Calculated properties

TiCr2Mn in F-43m
functional: r²SCAN
lattice constant a: 5.775 Å

AgMnSnSe4 in Imma
functional: GGA-PBEsol
lattice constant a: 7.502 Å
lattice constant b: 7.798 Å
lattice constant c: 10.95 Å

LiSr3NbO6 in R-3c
functional: r²SCAN
lattice constant a: 9.813 Å
lattice constant c: 11.18 Å

TaSi3C4 in P3m1, vanadium at the Si position (site 2 of 3), 1/12 substitution
functional: GGA-PBEsol
lattice constant a: 3.152 Å
lattice constant c: 10.57 Å
mean distance from the doped site to its 4 nearest neighbours: 1.968 Å
change in volume per atom: 0.578 %

Ti2TaSb in P4_2/mmc, Hf at the Ta position, 1/8 substitution
functional: r²SCAN
lattice constant a: 5.214 Å
lattice constant c: 5.298 Å
mean distance from the doped site to its 14 nearest neighbours: 3.072 Å
change in volume per atom: 0.818 %

TiNbCo6 in P-6m2, W at the Nb position, 1/6 substitution
functional: r²SCAN
lattice constant a: 5.074 Å
lattice constant c: 4.085 Å
mean distance from the doped site to its 12 nearest neighbours: 2.525 Å
change in volume per atom: -0.390 %

Ta6W5Mo in Immm
functional: r²SCAN
lattice constant a: 4.559 Å
lattice constant b: 6.447 Å
lattice constant c: 13.69 Å

beta-gallium sesquioxide, P at the Ga position (6-fold site), 1/16 substitution
functional: r²SCAN
lattice constant a: 12.39 Å
lattice constant b: 3.051 Å
lattice constant c: 5.821 Å
mean distance from the doped site to its 6 nearest neighbours: 2.150 Å
change in volume per atom: 2.186 %

LaY3Sc4O12 in Pm, Al substituting for Sc (site 2 of 2), 1 in 8
functional: r²SCAN
lattice constant a: 5.451 Å
lattice constant b: 7.899 Å
lattice constant c: 5.703 Å
mean distance from the doped site to its 6 nearest neighbours: 1.969 Å
change in volume per atom: -2.020 %

CaPdAlSi2 in I-4m2
functional: r²SCAN
lattice constant a: 4.084 Å
lattice constant c: 10.52 Å

rutile-type ruthenia, P at the Ru position, 12.5% P substitution
functional: r²SCAN
lattice constant a: 4.454 Å
lattice constant c: 3.034 Å
mean distance from the doped site to its 6 nearest neighbours: 1.743 Å
change in volume per atom: -3.469 %

Pt in Fm-3m, Nb substituting for Pt, 3.7% Nb
functional: r²SCAN
lattice constant a: 3.945 Å
mean distance from the doped site to its 12 nearest neighbours: 2.755 Å
change in volume per atom: 0.375 %

Cu2ZnGeTe4 in I-42m, Pd at the Cu position, 1/10 substitution
functional: r²SCAN
lattice constant a: 6.034 Å
lattice constant c: 12.00 Å
mean distance from the doped site to its 4 nearest neighbours: 2.603 Å
change in volume per atom: 0.270 %

CoNi3Al2 in P4mm, Ga substituting for Al (next to 4 Co and 4 Ni), 1 in 8
functional: GGA-PBEsol
lattice constant a: 2.795 Å
lattice constant c: 8.596 Å
mean distance from the doped site to its 8 nearest neighbours: 2.432 Å
change in volume per atom: 0.093 %

Sr5Mg in R32
functional: GGA-PBEsol
lattice constant a: 6.983 Å
lattice constant c: 19.77 Å
density: 2.759 g/cm³
mean distance to the nearest neighbour: 3.997 Å
shortest distance between two atoms: 3.967 Å

ScPd5Si in P4/mmm
functional: r²SCAN
lattice constant a: 3.947 Å
lattice constant c: 6.943 Å

WMoSeTe3 in P3m1, Sb at the W position (next to 6 Se), 12.5% Sb substitution
functional: r2SCAN+rVV10
lattice constant a: 3.527 Å
lattice constant c: 27.67 Å
mean distance from the doped site to its 6 nearest neighbours: 2.719 Å
change in volume per atom: 2.165 %

gittinsite (CaZrSi2O7)
functional: r²SCAN
lattice constant a: 6.863 Å
lattice constant b: 8.687 Å
lattice constant c: 4.693 Å
density: 3.627 g/cm³
mean distance to the nearest neighbour: 1.727 Å
β of the conventional cell: 101.5 °
expt.: a = 6.852 Å (single crystal, single-crystal X-ray diffraction, on the paper's own axes), density 3.63 g/cm³ (gittinsite)

cinnabar-phase cadmium(II) telluride, Ni at the Cd position, 1/12 substitution
functional: r²SCAN
lattice constant a: 4.527 Å
lattice constant c: 10.38 Å
mean distance from the doped site to its 4 nearest neighbours: 2.655 Å
change in volume per atom: -2.591 %

D024 ZrPt3 in P63/mmc
functional: r²SCAN
lattice constant a: 5.688 Å
lattice constant c: 9.296 Å
expt.: a = 5.624, c = 9.213 Å (Ni3Ti type (D0_24))

ferroelectric lithium metaniobate, Gd at the Nb position, 1/8 substitution
functional: GGA-PBEsol
lattice constant a: 5.168 Å
lattice constant c: 13.99 Å
mean distance from the doped site to its 6 nearest neighbours: 2.191 Å
change in volume per atom: 2.480 %

HfTi2SiO8 in Cmm2, Bi substituting for Ti (site 2 of 2), 1 in 4
functional: r²SCAN
lattice constant a: 6.512 Å
lattice constant b: 6.562 Å
lattice constant c: 6.076 Å
mean distance from the doped site to its 6 nearest neighbours: 2.185 Å
change in volume per atom: 5.563 %

MgCd5Te6 in P2
functional: r²SCAN
lattice constant a: 6.542 Å
lattice constant b: 6.542 Å
lattice constant c: 10.34 Å

CsH6AsC2Se2 in C2/c, Si at the As position, 1/4 substitution
functional: HSE
lattice constant a: 10.09 Å
lattice constant b: 10.35 Å
lattice constant c: 9.879 Å
mean distance from the doped site to its 2 nearest neighbours: 1.866 Å
change in volume per atom: 0.728 %

NaGaPH in Cmc21
functional: r²SCAN
lattice constant a: 3.835 Å
lattice constant b: 6.639 Å
lattice constant c: 10.70 Å
density: 3.041 g/cm³
mean distance to the nearest neighbour: 2.000 Å
mean distance from Ga to its nearest neighbour: 1.638 Å

Fe2CoNi3 in Cmmm
functional: r²SCAN
lattice constant a: 3.501 Å
lattice constant b: 10.62 Å
lattice constant c: 3.553 Å

NbCrP in P31m, Cl at the P position (next to 6 Cr and 3 Nb), 1/9 substitution
functional: r²SCAN
lattice constant a: 6.367 Å
lattice constant c: 3.452 Å
mean distance from the doped site to its 9 nearest neighbours: 2.462 Å
change in volume per atom: 1.485 %

diarsenic tritelluride, ultrathin sheet
functional: r²SCAN
lattice constant a: 4.049 Å
height between the outermost atoms: 6.910 Å

Nb6Al7 in R-3m, Hg at the Al position (6-fold site), 1/28 substitution
functional: r²SCAN
lattice constant a: 5.177 Å
lattice constant c: 27.47 Å
mean distance from the doped site to its 6 nearest neighbours: 2.655 Å
change in volume per atom: 0.479 %

EuIrAl4Si2 in P4/mmm, Sr at the Eu position, 1/4 substitution
functional: GGA-PBEsol
lattice constant a: 4.177 Å
lattice constant c: 8.206 Å
mean distance from the doped site to its 16 nearest neighbours: 3.312 Å
change in volume per atom: 0.708 %

In5NP4 in R3m
functional: r²SCAN
lattice constant a: 4.056 Å
lattice constant c: 49.77 Å
density: 5.003 g/cm³
mean distance to the nearest neighbour: 2.436 Å
shortest distance between two atoms: 2.170 Å

Pd5Au in C2/m
functional: r²SCAN
lattice constant a: 4.829 Å
lattice constant b: 8.358 Å
lattice constant c: 4.838 Å
density: 13.15 g/cm³
mean distance to the nearest neighbour: 2.778 Å
β of the conventional cell: 109.4 °